DFT results

According to HSE06+D3, 3R-MoS2 (R3m) (-2% uniaxial strain along [1-100]) (remark: without LO-TO splitting) has a top zone-centre optical mode of 498 cm⁻¹. Experimentally, unstrained MoS2 (P63/mmc) has a highest zone-centre phonon of 470 cm⁻¹ (300 K, infrared reflectivity).
At the DFT-r2SCAN level, ZnSe (R3m) (remark: without LO-TO splitting) shows a top zone-centre optical mode of 237 cm⁻¹. Experiment gives ZnSe (zinc blende, F-43m) a highest zone-centre phonon of 205 cm⁻¹ (powder, 300 K, Raman scattering).
At the MACE-MPA-0+D3(BJ) (machine-learned potential) level, Zn$_{3}$PbS$_{4}$ (P-43m) (remark: without LO-TO splitting) shows a top zone-centre optical mode of 298 cm⁻¹.
According to DFT-r2SCAN, L12 InPt$_{3}$ ((111) biaxial strain, ε = -0.8%) (remark: without LO-TO splitting) has a top zone-centre optical mode of 187 cm⁻¹.
At the DFT-PBEsol level, tetragonal Fe$_{2}$B (remark: without LO-TO splitting) shows a top zone-centre optical mode of 584 cm⁻¹.
At the rVV10 level, WHfSe$_{2}$Te$_{2}$ (P-6m2) (remark: without LO-TO splitting) shows a top zone-centre optical mode of 260 cm⁻¹.
At the DFT-r2SCAN level, Ag2CdVS2Te2 (#42) (remark: without LO-TO splitting) shows a top zone-centre optical mode of 407 cm⁻¹.
According to DFT-r2SCAN, Cd$_{7}$MgSSe$_{7}$ (P3m1) ((0001) biaxial strain, ε = -1.5%) (remark: without LO-TO splitting) has a top zone-centre optical mode of 312 cm⁻¹.
According to DFT-r2SCAN, HfSn3O8 (Pm) (on the lattice of HfTi3O8) (remark: without LO-TO splitting) has a top zone-centre optical mode of 894 cm⁻¹.
At the DFT-PBEsol level, NbTlO$_{4}$ (Pnc2) (fixed InNbO$_{4}$ cell) (remark: without LO-TO splitting) shows a top zone-centre optical mode of 834 cm⁻¹.
At the PET-OMat-S (machine-learned potential) level, InAl5P6 (R3) (remark: without LO-TO splitting) shows a top zone-centre optical mode of 432 cm⁻¹.
At the DFT-PBEsol level, Zn$_{2}$GeSiP$_{4}$ (I-42m) (remark: without LO-TO splitting) shows a top zone-centre optical mode of 482 cm⁻¹.